{"compound": "Co-Sn compound CoSn", "space_group": "P6_3/mmc", "system": "(10-10) face, slab thickness = 10.0 Å", "method": "PBEsol", "computed band gap [eV]": 0.00, "measured": "bulk CoSn (P6/mmm): band gap 0 eV (metallic, no gap)"}